Simulation summary

When NaLi₃B₂F₁₀ (space group C2/m, no. 12) is calculated with HISS, the theoretical bandgap energy is 10.9 eV. When AlRhF6 (space group R-3) is calculated with r2SCAN meta-GGA, the theoretical bandgap energy is 2.5 eV. When CsKIn₂Pb₂ (space group P4mm, no. 99) is calculated with AM05, the theoretical bandgap energy is 0.0 eV. We ran r2SCAN+SOC on CaSr₄Se₃S₂ (space group Cm, no. 8) and found that its theoretical bandgap energy is 2.6 eV. When BaCoAsO₆ (space group P312, no. 149) is calculated with HSE06 hybrid DFT, the theoretical bandgap energy is 2.1 eV. We ran HSE06 hybrid DFT on BaSr2CaPt (space group P4/mmm) and found that its theoretical bandgap energy is 0.0 eV. When Cu₃Si (space group I4/mmm, no. 139) is calculated with WC, the theoretical bandgap energy is 0.0 eV. When CdAg (space group I41/amd) (on the lattice of AuAg) is calculated with WC, the theoretical bandgap energy is 0.0 eV. In the lab, unstrained CdAg (Pm-3m) shows a band gap of 0 eV (metallic, no gap). When SrCuZn2Ga (space group Imm2) is calculated with HSE12+SOC, the theoretical bandgap energy is 0.0 eV. We ran TM on NaBC (space group P6₃/mmc, no. 194) (biaxially strained by +3% in the (0001) plane, cell otherwise fixed) and found that its theoretical bandgap energy is 1.3 eV. We ran HSE06 hybrid DFT on SrMg2PtSn (space group Fmm2) and found that its theoretical bandgap energy is 0.0 eV. When pyrite PdSe₂ (at p = 16 GPa) is calculated with DFT (PBEsol), the theoretical bandgap energy is 0.0 eV. In the lab, PdSe2 (layered pentagonal, Pbca) at ambient pressure shows a band gap of 0.5 eV (optical transmission and reflection). When MgCN₂ (space group P6₃/mmc, no. 194) (applied [11̄00]–[0001] shear of +4.5%) is calculated with GW (G₀W₀@PBEsol), the theoretical bandgap energy is 6.1 eV. We ran HSE06 hybrid DFT on LaAgSi (space group I41md) (-2.4% biaxial strain in the (001) plane) and found that its theoretical bandgap energy is 0.0 eV. We ran optB86b-vdW on PtNi (space group R3̄m, no. 166) ((112̄0) biaxial strain, ε = +1%) and found that its theoretical bandgap energy is 0.0 eV. As measured, unstrained Pt0.5Ni0.5 (alloy, disordered fcc, Fm-3m) has a band gap of 0 eV (a metal, no gap). We ran HSE12+SOC on Y₂NBi (space group P4/nmm, no. 129) (biaxially strained by +2% in the (110) plane, cell otherwise fixed) and found that its theoretical bandgap energy is 0.0 eV. When ordered ZnS₀.₂₅Se₀.₇₅ (space group P3m1, no. 156) is calculated with RS-DDH, the theoretical bandgap energy is 2.7 eV. We ran evGW@r2SCAN on LaZrTaO6 (space group P-31c) (on the lattice of LaTiTaO6) and found that its theoretical bandgap energy is 7.0 eV. We ran rVV10 on Bi4O2S2TeSe (space group Cm) and found that its theoretical bandgap energy is 0.5 eV. We ran PBEsol+DMFT on Zr2Co2Ag (space group Immm) (+1.5% biaxial strain in the (001) plane) and found that its theoretical bandgap energy is 0.0 eV. When KNa2POS3 (space group Cm) (+4.5% biaxial strain in the (001) plane, other dimensions held) is calculated with HSE06 hybrid DFT, the theoretical bandgap energy is 4.0 eV. When V2NiSi2 (space group Immm) is calculated with HSE06 hybrid DFT, the theoretical bandgap energy is 0.0 eV. We ran LC-ωPBE on SrTiIrGa (space group F4̄3m, no. 216) and found that its theoretical bandgap energy is 5.2 eV. We ran HSE06 hybrid DFT on MgAgInSi (space group Cm, no. 8) and found that its theoretical bandgap energy is 0.0 eV.